At the DFT (r2SCAN) level, a (001)-oriented surface of vanadium niobium oxide (VNbO$_{4}$) (I4$_{1}$/a) (12.6 Å film) shows a computed band gap of 0.27 eV.
At the hybrid DFT (HSE06) level, a (100)-oriented surface of indium gallium aluminum nitride (In$_{3}$GaAl$_{2}$N$_{6}$) (C2) (5.0 Å film) shows a computed band gap of 1.72 eV.
According to DD-r²SCANH, ZnAl2SiN4 (I-42m) has a computed band gap of 5.27 eV.
At the hybrid DFT (HSE06) level, a (11-20)-oriented surface of manganese molybdenum phosphide (MnMoP$_{2}$) (P6$_{3}$/mmc) (6.4 Å film) shows a computed band gap of 0.00 eV.
At the DFT (PBEsol) level, yttrium gold germanide (YAuGe) (Cmcm) shows a computed band gap of 0.00 eV. Experiment gives YAuGe (P63mc) a band gap of 0 eV (a metal, no gap).
At the hybrid DFT (HSE06) level, the (010) surface of PuNiC2 (Amm2) (9.0 Å film) shows a computed band gap of 0.00 eV.
According to r²SCAN+D3(BJ)-ATM+SOC, a (001)-oriented surface of yttrium zirconium nitride (Y$_{2}$Zr$_{2}$N$_{3}$) (C2/m) (11.1 Å film) has a computed band gap of 0.00 eV.
According to hybrid DFT (HSE06), the Ni-Ag-In compound Ni$_{3}$Ag$_{6}$In$_{2}$ (C2/m) has a computed band gap of 0.00 eV.
According to HSEsol, TiGa2 (I41/amd) has a computed band gap of 0.00 eV.
At the DFT (PBEsol) level, the (0001) surface of Zr3N2 (R-3c) (5.2 Å film) shows a computed band gap of 0.00 eV.
At the DFT (PBEsol) level, a (010)-oriented surface of indium manganese nickel oxide (In$_{2}$MnNiO$_{6}$) (P2$_{1}$/c) (10.6 Å film) shows a computed band gap of 0.39 eV.
According to HISS+SOC, the (010) surface of K3LaF6 (C2/m) (13.3 Å film) has a computed band gap of 8.07 eV.
At the hybrid DFT (HSE06) level, a (100)-oriented slab of Ca-Mg-Pt compound Ca$_{2}$MgPt$_{2}$ (about 9 Å thick, with Cd for the outermost Ca) shows a computed band gap of 0.00 eV.
At the hybrid DFT (HSE06) level, a (10-10)-oriented surface of Ge$_{2}$Pd$_{3}$SiTi$_{3}$ (P-62m) (22.6 Å film) shows a computed band gap of 0.00 eV.
At the HSE12s level, a (10-10)-oriented surface of La-Pd-Al compound La$_{2}$Pd$_{6}$Al (P-3m1) (19.8 Å film) shows a computed band gap of 0.00 eV.
According to vdW-DF-C09, a (101)-oriented slab of Mg-Zr-Au compound MgZr$_{2}$Au$_{3}$ (about 12 Å thick ({301} on the underlying tetragonal axes), with Ag for the outermost Au) has a computed band gap of 0.00 eV.